Calculated properties

r2SCAN+D4 gives rhombohedral GeSb2Po2Te2 (space group R-3m) an atomic volume of 32.3 Å^3/atom.

DFT (r2SCAN) predicts that monoclinic Ru2Si3 (space group P21/c) has an atomic volume of 13.7 Å^3/atom. When Ru2Si3 (P-4c2) is measured, the volume is 13.47 Å³/atom (diffraction).

DFT (r2SCAN) predicts that tetragonal CuPd3Ni4 (space group P4mm) has an atomic volume of 12.4 Å^3/atom.

DFT (r2SCAN) predicts that monoclinic AlPdAg2 (space group P21) has an atomic volume of 15.9 Å^3/atom.

DFT (r2SCAN) predicts that Cu3NbO4 (space group C2/c) has an atomic volume of 13.0 Å^3/atom.

DFT (r2SCAN) predicts that CaAgCuCl4 (space group Pnma) has an atomic volume of 25.0 Å^3/atom.

DFT (r2SCAN) gives Nd2TiVO6 (space group C2/m) an atomic volume of 12.0 Å^3/atom.

r2SCAN+rVV10 predicts that TiSn2O4 (space group P42/mbc) has an atomic volume of 15.2 Å^3/atom.

DFT (r2SCAN) predicts that trigonal MnLiTe2 (space group P-3m1) has an atomic volume of 24.0 Å^3/atom.

DFT (r2SCAN) predicts that FrWCl7 (space group P63/mmc) has an atomic volume of 39.0 Å^3/atom.

r2SCAN+U+rVV10 predicts that orthorhombic SnFeLaO5 (space group Pna21) has an atomic volume of 13.1 Å^3/atom.

r2SCAN+rVV10 gives rhombohedral TiC2O6 (space group R-3) an atomic volume of 11.1 Å^3/atom.

r2SCAN+rVV10 gives tetragonal RaTe3 (space group P-421m) an atomic volume of 36.8 Å^3/atom.

r2SCAN+U predicts that NiV2Cl6 (space group C2/m) has an atomic volume of 22.4 Å^3/atom.

r2SCAN+rVV10 predicts that orthorhombic Lu4O5 (space group I212121) has an atomic volume of 15.3 Å^3/atom.

DFT (r2SCAN) predicts that cubic Al4Mo3Ti9 (space group Pm-3m) has an atomic volume of 16.1 Å^3/atom.

rev-vdW-DF2 predicts that CdI2-type TiTe2 has an atomic volume of 26.5 Å^3/atom. In experiments on it, the volume is 26.76 Å³/atom (diffraction).

DFT (r2SCAN) gives rhombohedral CdNa2K2P2 (space group R-3m) an atomic volume of 31.2 Å^3/atom.

DFT (r2SCAN) predicts that monoclinic Ag2CsF5 (space group C2/c) has an atomic volume of 18.5 Å^3/atom.

DFT (r2SCAN) gives Li2MoTe3 (space group Pc) an atomic volume of 25.6 Å^3/atom.

r2SCAN+U predicts that orthorhombic In3NiO6 (space group Pcca) has an atomic volume of 12.2 Å^3/atom.

r2SCAN+rVV10 gives cubic Ga3Se4 (space group P-43m) an atomic volume of 25.3 Å^3/atom.

r2SCAN+rVV10 gives rhombohedral KSbTe2 (space group R-3m) an atomic volume of 35.0 Å^3/atom.

r2SCAN+rVV10 predicts that Mn5AgAs2 (space group Amm2) has an atomic volume of 16.3 Å^3/atom.